Calculated properties

Ga6N2P3As [P3m1] by HISS -> cell volume per atom 17 Å3/atom
cubic ZnLa [Pm-3m] by DFT (r2SCAN) -> cell volume per atom 26 Å3/atom [expt.: volume 26.37 Å³/atom (diffraction)]
tetragonal ZnAgPd2 [P4/mmm] by DFT (LDA) -> cell volume per atom 14 Å3/atom
CoPdSi4 [R-3m] by PET-OMat-S (machine-learned potential) -> cell volume per atom 14 Å3/atom
trigonal MgRbAsBr6 [P312] by BEEF-vdW -> cell volume per atom 36 Å3/atom
cubic tin(IV) sulfide [Fd-3m], -1.2% uniaxial deformation along [001] by hybrid DFT (HSE06) -> cell volume per atom 23 Å3/atom
tetragonal CuAg2Pd5 [I4/mmm] by HSE12 -> cell volume per atom 15 Å3/atom
rhombohedral LuLa4 [R-3m], at a pressure of 2 GPa by DFT-PBEsol -> cell volume per atom 31 Å3/atom
tetragonal Ir3Ti2Li [P4/mmm] by SevenNet-l3i5 (machine-learned potential) -> cell volume per atom 14 Å3/atom
tetragonal SnCd2SiAs4 [I-4] by DFT (r2SCAN) -> cell volume per atom 26 Å3/atom
BaSrSeTe [R3m] by WC -> cell volume per atom 36 Å3/atom
chalcostibite copper antimony disulfide, +1% uniaxial deformation along [001] by DFT-PBEsol -> cell volume per atom 20 Å3/atom [expt.: unstrained CuSbS2 (Pnma): volume 20.70 Å³/atom (diffraction)]
hexagonal barium nickelate [P6_3mc] by DFT (r2SCAN) (remark: doubtful) -> cell volume per atom 13 Å3/atom [expt.: volume 13.20 Å³/atom (diffraction)]
tetragonal In2HgSrGe [I4mm] by DFT-PBEsol -> cell volume per atom 26 Å3/atom
tetragonal Ag2KSbSe4 [I-42m], (100) biaxial strain, ε = +0.5% by DFT (r2SCAN) -> cell volume per atom 29 Å3/atom
orthorhombic ordered LaAl1.5Ga0.5 [Pmm2] by DFT-PBEsol -> cell volume per atom 24 Å3/atom
tetragonal ZnNa2O2 [I4/mmm] by DFT-PBEsol -> cell volume per atom 14 Å3/atom
AlB4N5 [I-4m2], -2% uniaxial strain along [110] by GFN1-xTB (tight binding) -> cell volume per atom 7 Å3/atom
trigonal FeKO6Cl [P312] by DFT-PBEsol -> cell volume per atom 13 Å3/atom
tetragonal NiRuCa2Ge2 [P-4m2] by AM05 -> cell volume per atom 19 Å3/atom
rhombohedral Al2B5N6P [R3m] by PET-MAD-S 1.6 (machine-learned potential) -> cell volume per atom 8 Å3/atom
ZrS2 [P21/c] by SCAN+rVV10 -> cell volume per atom 20 Å3/atom
cubic GaZnPdIr [F-43m] by DFT (r2SCAN) -> cell volume per atom 14 Å3/atom
IrGe2 [I4/mcm] by hybrid DFT (HSE06) -> cell volume per atom 16 Å3/atom
tetragonal Ga5N4As [I-4m2] by DFT (r2SCAN) -> cell volume per atom 13 Å3/atom
C3Si11 [R3m] by DFT (r2SCAN) -> cell volume per atom 16 Å3/atom
orthorhombic Cu3Ir [Pmmm] by AM05 -> cell volume per atom 12 Å3/atom
monoclinic RaS2 [C2/c] by DFT (r2SCAN) -> cell volume per atom 32 Å3/atom
rhombohedral PbGeSi3 [R3m] by PET-MAD-S 1.6 (machine-learned potential) -> cell volume per atom 25 Å3/atom
orthorhombic silicon dioxide [C222_1], at a pressure of 2 GPa by DFT (LDA) -> cell volume per atom 13 Å3/atom [expt.: SiO2 (C2221) at ambient pressure: volume 15.08 Å³/atom (diffraction)]
cubic V4MoHf [F-43m] by DFT-PBEsol -> cell volume per atom 15 Å3/atom
orthorhombic Co2TaB4 [Immm] by DFT-PBEsol -> cell volume per atom 8 Å3/atom